crystal & symmetry & system & method & remark & theoretical least direct gap [eV] & lab value \\
\hline
Ba$_3$InS$_4$Cl & I4/mcm & - & HSEsol & - & 3.93 & - \\
ZrSeS & P3m1 & after r2SCAN+rVV10 structural relaxation & evGW0 & - & 2.39 & - \\
Rb$_2$CuCl$_4$ & Cmce & - & rev-vdW-DF2 & - & 0.35 & - \\
Y3Sc2Al3O12 & Ia-3d & on the r2SCAN structure & HSE06 with spin-orbit coupling & - & 6.11 & band gap 6.0 eV (garnet, 298 K) \\
ZrCl$_4$ & P2/c & - & revTPSS & it relaxed far from the starting structure & 3.93 & - \\
B1 LiBr & - & using the r²SCAN-relaxed structure & CAM-B3LYP & - & 9.17 & band gap 7.6 eV (NaCl structure) \\
Cr2O3 & R-3c & - & PBE0 & - & 5.38 & Cr2O3 (corundum, R-3c): smallest direct gap 3.2 eV (film, 300 K, UV-Vis-IR absorption) \\
pyrite-type MnSe$_2$ & - & - & revPBE & - & 0.54 & - \\
beta-UO$_3$ & - & - & HSE06 & - & 3.36 & band gap 2.17 eV (experimental value quoted from Idriss) \\
RbTi$_2$(PO$_4$)$_3$ & R$\bar{3}$c & - & r²SCAN+D3 & - & 3.25 & - \\
SbTeI & C2/m & on the r2SCAN+rVV10 structure & TASK & - & 1.70 & - \\
cubic CsSnCl$_3$ & Pm$\bar{3}$m & after r2SCAN+rVV10 structural relaxation & B3LYP & - & 1.62 & band gap 2.83 eV (cubic perovskite, powder, 300 K, UV-visible diffuse reflectance) \\
orthorhombic ZnSb & - & using the r²SCAN-relaxed structure & QSGW & - & 1.00 & - \\
Ba$_3$Er$_2$P$_4$S$_{16}$ & Pbcn & using the r²SCAN-relaxed structure & r²SCAN0 & 4f levels left out & 4.37 & - \\
Ba$_3$P$_3$O$_{10}$Cl & Pca2$_1$ & using the r²SCAN-relaxed structure & LC-ωPBE & - & 12.57 & - \\
cubic Li$_2$S & - & - & HSEsol & - & 5.35 & - \\